DFT results

| Formula | Space group | Case | Method | Remark | Result | lab value |
|---|---|---|---|---|---|---|
| MgScPdZn | Imm2, orthorhombic | - | r2SCAN | - | theoretical band gap 0.00 eV | - |
| hexagonal hafnium diboride | - | +2% uniaxial strain along [1-100] | SOGGA | - | volume 9.8 Å³/atom | unstrained HfB2 (P6/mmm): volume = 9.90 Å³/atom (diffraction) |
| TaSiC2 | P63mc, hexagonal | - | MS-PBEl | - | theoretical band gap 0.00 eV | - |
| W2GeSi3 | P4mm, tetragonal | - | HSE06 | - | theoretical band gap 0.00 eV | - |
| K2PtF6 | Fm-3m | - | HSE06 | - | density 4.295 g/cm³; mean distance to the nearest neighbour 2.170 Å; lattice constant a 8.429 Å; mean distance from the K site to its 12 nearest neighbours 2.985 Å | - |
| rhombohedral Sb | R-3m | +3.38% shear strain between [1-100] and [0001] | r2SCAN | - | density of states within about 0.2 eV of the Fermi level 0.056 states/eV per atom; energy relative to the unstrained cell 3.186 meV/atom; shear stress 0.916 GPa | - |
| CuIn3P2Te2 | P-4m2, tetragonal | - | PET-OMat-S+D3(BJ) (machine-learned potential) | without LO-TO splitting | highest zone-center phonon frequency 306 cm-1 | - |
| TaRh2Zn | I4/mmm, tetragonal | - | r2SCAN | - | lowest optical phonon at the zone centre (negative if imaginary) 133.5 cm⁻¹ | - |
| hexagonal molybdenum(IV) telluride | - | +1.5% uniaxial strain along [1-100] | rev-vdW-DF2 | - | lattice constant a 3.586 Å; lattice constant c 14.06 Å; density 7.518 g/cm³; mean distance to the nearest neighbour 2.739 Å; shortest distance from Te to its first shell of neighbours 2.739 Å; longest distance from Te to its first shell of neighbours 2.750 Å | unstrained MoTe2 (2H (α), P63/mmc): a = 3.522 Å; unstrained MoTe2 (hexagonal, P63/mmc): density = 7.7 g/cm³ (298 K) |
| Ca6MgCd3Ga2 | I4mm, tetragonal | - | PBEsol | - | formation energy -0.35 eV/atom | - |
| GaAlAs2 | P2/m | on the lattice of GaAlP2 | r2SCAN | - | mean distance to the nearest neighbour 2.370 Å; mean distance from the As site to its 4 nearest neighbours 2.374 Å | - |
| wurtzite-stannite MgCu2SiSe4 | - | - | PBEsol | doubtful | static dielectric constant 10.3 | - |